First-principles data

crystal; symmetry; case; theory; remark; calculated band gap [eV]; experimental value
samarium copper oxide SmCuO2; R-3m, rhombohedral; -; GW (G₀W₀@r²SCAN); 4f levels left out; 4.09; -
Rb2NiBr2Cl2; Cmmm, orthorhombic; -; HSE06; -; 2.88; -
lanthanum niobium sulfide LaNb4S8; C2/m, monoclinic; -; r²SCAN; -; 0.00; -
potassium lithium aluminum fluoride K3Li2AlF9; P-3m1, trigonal; -; HSE06; -; 0.22; -
lithium copper iron oxide Li3CuFe3O8; R-3m, rhombohedral; -; HSE06; -; 0.33; -
rubidium copper titanium sulfide Rb2Cu2TiS4; P4_2/mcm, tetragonal; on the r2SCAN structure; G₀W₀@r²SCAN, plus r²SCAN's shift by spin-orbit coupling; -; 2.97; optical gap 2.19 eV (at an unstated temperature, from optical measurements)
lithium chromium chloride LiCr3Cl8; R-3m, rhombohedral; -; HSE06; -; 0.19; -
Ag2HgGeSe3S; Cm, monoclinic; -; GW (G₀W₀@HSE06); -; 1.18; -